compound	space group	case	functional	remark	result	experiment
LiCo2Ni8	C2/m, no. 12	-	r²SCAN+DMFT at 600 K with a fixed double counting	-	proportion of states on the magnetic ions at the poorer edge of the DMFT band gap, defined as 0 if the gap is absent or set by a broad band 0.00 %; DMFT average long-lived local moment per Co atom 0.90 μ_B	-
ZnBeSi2N4	Pc	-	r2SCAN meta-GGA	-	bulk elastic modulus 221 GPa	-
CuAl2AsSe2	I-4m2, no. 119	-	a photovoltaic cell's simulation (drift-diffusion, with HSE06's gap and AMSET on r²SCAN's bands)	-	optical-to-electrical conversion efficiency under 638 nm laser irradiation 46.3 %; PV cell fill factor under monochromatic laser light at 638 nm 73 %; Isc per watt of incident laser power at 638 nm 483 mA/W; open-circuit voltage (VOC) at a laser wavelength of 638 nm 1.31 V	-
Y3Cu2	Cmmm, no. 65	-	r2SCAN meta-GGA	-	relative mass taken up as H2 in the first step 0.51 %	-
Ca3Al2Ge2	Immm, no. 71	-	r2SCAN meta-GGA	-	G 38 GPa; E 90 GPa	-
Li2Ba2Tl	C2/c	-	r2SCAN meta-GGA	-	total magnetic moment per atom 0.19 μ_B/atom	-
SrB2C2	I4/mcm, no. 140	-	r2SCAN meta-GGA	-	formation energy -0.38 eV per atom	-
HfNi5	F-43m	(331) surface	r2SCAN meta-GGA	-	surface energy γ 2.56 J/m2	-
Ag5Se3	P-1, no. 2	-	r2SCAN meta-GGA	-	total magnetic moment per atom 0.00 μ_B/atom	-
matlockite-type SrClF	P4/nmm, no. 129	-	r2SCAN meta-GGA	-	formation energy -3.61 eV per atom	-
Ba2AlCr2F11	P32, no. 145	-	r²SCAN+U	-	largest atom-resolved magnetic moment 3.07 μ_B; spontaneous magnetization 0.00 T; E(lowest non-FM order) − E(FM) -8 meV per magnetic atom	-
Cs2PbO2	P-1, no. 2	-	r2SCAN meta-GGA	-	ε∞ (r2SCAN) 3.74	-
brucite-type Fe(OH)2	-	-	r²SCAN+U+rVV10	-	G 25 GPa; E 67 GPa	-
BaAl2O4	P6322, no. 182	-	r2SCAN meta-GGA	-	average volume per atom 14.9 Å³ per atom	volume 14.82 Å³/atom (diffraction)
Zr3Al3C5	P63/mmc, no. 194	-	the RPA on formation and cohesion (on r²SCAN's orbitals)	-	RPA atomization energy per atom 6.46 eV per atom	-
cubic CdS	F-43m, no. 216	-	the RPA on formation and cohesion (on r²SCAN's orbitals)	-	RPA atomization energy per atom 2.65 eV per atom; RPA formation energy -0.78 eV per atom	formation enthalpy -147.6 kJ/mol (powder, 298 K, oxide melt drop solution calorimetry); CdS (P63mc): cohesive energy 128 kcal/mol
SrScPt	P4/nmm, no. 129	-	r²SCAN+rVV10	-	average volume per atom 26.7 Å³ per atom	-
Ce3OsSi	Fmmm	(111) surface	r2SCAN meta-GGA	-	work function 2.66 eV	-
PdAu(01-12) surface	R-3m, no. 166	-	r2SCAN meta-GGA	-	work function 5.33 eV	-
fluorite PaO2(111) surface	-	-	r2SCAN meta-GGA	-	surface energy γ 1.10 J/m2	-
chalcopyrite CdGeAs2(116) surface	I-42d, no. 122	-	r²SCAN+rVV10	-	surface energy γ 0.75 J/m2	-
YPtAs	P63/mmc	-	r2SCAN meta-GGA	-	D_calc 9.84 g/cc; E_hull (compound itself excluded from the hull) -31 meV/atom; cohesive energy Ec 5.60 eV per atom; N(EF) 0.23 per eV per atom	-
V5Te8	C2/m, no. 12	-	r2SCAN meta-GGA	-	D_calc 6.42 g/cc; E_hull (compound itself excluded from the hull) 18 meV/atom; cohesive energy Ec 3.75 eV per atom; N(EF) 0.40 per eV per atom	-
Ba3FeSbO7	Cmcm, no. 63	-	r²SCAN+U	-	largest atom-resolved magnetic moment 3.92 μ_B; spontaneous magnetization 0.00 T; E(lowest non-FM order) − E(FM) -28 meV per magnetic atom	-
ThCu4Hg	F-43m, no. 216	-	r2SCAN meta-GGA	-	formation energy -0.18 eV per atom	-
Cu3Ti3S8	R-3m	-	the RPA on a reaction (on r²SCAN's orbitals, with some energies from r²SCAN)	from its rivals	V_avg (RPA, vs. Li, lower cutoff 0.05 V) 1.49 V	-
Sr2MnSi2O7 melilite	-	-	HSE06 hybrid DFT	-	calculated band gap Eg 4.27 eV	-
Ti6Ga2N	P4/mmm, no. 123	-	r²SCAN+DMFT at 600 K with a fixed double counting, paramagnetic	-	energy gap from paramagnetic DMFT 0.0 eV; m*/m_DFT from DMFT 1.27; linear specific-heat coefficient γ (DMFT, per f.u.) 30.0 mJ/(mol K²); instantaneous on-site magnetic moment m_inst (DMFT) 1.624 μ_B; long-time μ_loc (DMFT) 0.27 μ_B	-
FeB-type LaCu	-	-	r2SCAN meta-GGA	metallic, and in good metals electrons carry most of the heat	carrier thermal conductivity at 300 K according to the Wiedemann–Franz law 8.50 W/m·K; average sound velocity vm 1.56 km s⁻¹; maximum sound velocity over all directions 3.50 km s⁻¹; lowest elastic wave velocity along any direction 0.95 km s⁻¹; polycrystalline specific acoustic impedance ρv_L 22.1 MRayl; Cahill–Watson–Pohl κL,min at T = 300 K 0.39 W/m·K	-
V4Zn5	I4/mmm, no. 139	-	r2SCAN meta-GGA	-	formation energy -0.08 eV per atom	-
Ti5Fe3	Im-3m, no. 229	-	r2SCAN meta-GGA	-	calculated band gap Eg 0.00 eV	-
Ni2MnGa(112) surface	I4/mmm, no. 139	-	r2SCAN meta-GGA	-	surface energy γ 1.68 J/m2	-